Calculated properties

AgMo [Amm2] by DFT-r2SCAN => EPC constant λ 0.583, electron mean free path (EMFP) at 300 K 2.942 nm
ZnCu₂Ti [Fm3̄m] by DFT-r2SCAN => EPC constant λ 0.240, electron mean free path (EMFP) at 300 K 8.555 nm
MgHfAgZn [F-43m] by DFT-r2SCAN (remark: doubtful: two programs disagree under PBEsol) => EPC constant λ 0.323
NiTaSi [F4̄3m] by DFT-r2SCAN (remark: doubtful: two programs disagree under PBEsol) => EPC constant λ 1.205
MnP-type tungsten phosphide, +2% uniaxial strain along [100] by DFT-r2SCAN => EPC constant λ 0.499, electron mean free path (EMFP) at 300 K 4.527 nm [lab value: unstrained WP (Pnma): electron–phonon coupling constant = 0.453 (single crystal, by McMillan's formula, McMillan formula)]
Sc₆Y₂C [Fm3̄m], on the lattice of Y2Sc6O by DFT-r2SCAN (remark: doubtful) => EPC constant λ 0.979, electron mean free path (EMFP) at 300 K 1.163 nm
InRhZrMg [F4̄3m] by DFT-PBEsol (remark: doubtful: two programs disagree under PBEsol) => EPC constant λ 0.734
MoW₃ [Pmm2] by DFT-r2SCAN => EPC constant λ 0.261, electron mean free path (EMFP) at 300 K 11.34 nm